DFT results

crystal, symmetry, case, method, remark, result, measured
Nb₂Ti₂GeSi, P4mm, -, MACE-MPA-0 (machine-learned potential), without LO-TO splitting, highest zone-center phonon 377 cm⁻¹, -
Ti3Ni2Ga, P4/mmm, -, r²SCAN, -, lattice constant a 2.880 Å; lattice constant c 10.20 Å; density 6.487 g/cm³; mean distance to the nearest neighbour 2.608 Å; mean distance from Ga to its 12 nearest neighbours 2.822 Å, -
La₂Pt₂IBr, C2/m, -, r2SCAN+D3(BJ)-ATM, doubtful, hole mass (harmonic mean over directions) 0.979 m_e, -
K₂LaAgI₆, P-3m1, -, HSE, -, calculated band gap 3.58 eV, -
zinc germanate, Cmmm, on the lattice of Zn2SnO4, HSE, -, calculated band gap 2.24 eV, "unstrained Zn2GeO4 (R-3): band gap 4.4 eV (powder, diffuse reflectance)"
Ti₂MoIr, Fm-3m, -, GGA-PBEsol, -, volume 14.7 Å³ per atom, -
SnZrICl5, P1, -, HSE, doubtful: this method may have relaxed the cell to another structure than the given one, volume 32.9 Å³ per atom, -
MnGa, Cmcm, +3.6% shear strain between [100] and [010], HSE, without LO-TO splitting, highest zone-center phonon 217 cm⁻¹, -
RbAcSeTe, R3m, -, BEEF-vdW, -, hole mass (harmonic mean over directions) 0.606 m_e, -
Sr₃BN₃, P4/mmm, -, GGA-PBEsol, doubtful, lattice thermal conductivity along the c axis at 300 K 3.115 W/(m K), -
Sb4Se4Br3Cl, Cm, -, r2SCAN+D3(BJ), -, lattice constant a 26.39 Å; lattice constant b 4.009 Å; lattice constant c 6.939 Å; density 5.053 g/cm³; mean distance to the nearest neighbour 2.834 Å; β of the conventional cell 105.2 °, -
aluminum antimonide, P6₃/mmc, -1% biaxial strain in the (0001) plane, r²SCAN, -, "density of states within about 0.2 eV of the Fermi level 0.323 states/eV per atom; mean Fermi velocity 7.866 10⁵ m/s; mean in-plane stress, positive in tension -0.920 GPa", -
Bi₄SeS₃Te₂, Pm, -, SevenNet-l3i5+D3(BJ) (machine-learned potential), -, shear modulus (Hill average) 13.22 GPa; Young's modulus (Hill average) 34.24 GPa; highest zone-centre vibration of the computed cell 232.3 cm⁻¹; energy of mixing from Bi2Se2Te and Bi2S2Te in the R-3m structure 0.979 meV/atom; Poisson's ratio (Hill average) 0.295, -
CaMgLaAg, F-43m, -, GGA-PBEsol, -, volume 27.3 Å³ per atom, -
carbon ditelluride, Pa-3, at 6 GPa, rev-vdW-DF2, doubtful: the differences between the cells may be largely numerical noise or rounding, lowest optical phonon at the zone centre (negative if imaginary) 14.92 cm⁻¹, -
KGaTe₂, I-42d, -, AM05, -, volume 37.0 Å³ per atom, -